First-principles data

Formula, Space group, Case, Theory, Remark, Maximum local spin moment [μB], measured
TiNiGe3, "Cmmm, no. 65", -, PBE, -, 0.000, -
LiTi2MnF10, Fdd2, -, r²SCAN, -, 4.610, -
ScBiFe2O6, "R3, no. 146", -, PBEsol, -, 3.632, -
Ba3CoGaO6, "R-3c, no. 167", -, r²SCAN, -, 0.000, -
gamma-HFeO2, "Cmcm, no. 63", pressurized to 10 GPa, LAK, not the ground state, 4.198, "HFeO2 (α (goethite), Pnma) at ambient pressure: ordered moment = 4 μB (for Fe)"
VAsBr, -, 2D form, HSEsol, -, 1.213, -
FePb2TaO6, "Fm-3m, no. 225", +2% biaxial strain parallel to (111), HSE06, doubtful, 4.248, "unstrained FePb2TaO6 (alloy, R3m): ordered moment = 3.08 μB (for Fe, 10 K, neutron powder diffraction)"
cobaltous chloride (CoCl2), -, "2D form, +4% uniaxial strain along the shortest lattice vector, other dimensions fixed", r²SCAN, -, 2.639, -
K6Cr2O7, "P2_1/c, no. 14", -, r²SCAN, -, 1.790, -
EuH2, Pnma, -, r²SCAN, -, 6.523, -
cubic cobalt zirconium hexafluoride, -, -, HSE06, -, 2.792, -
LaCr6Sn5, R-3m, -, PBE, -, 0.440, -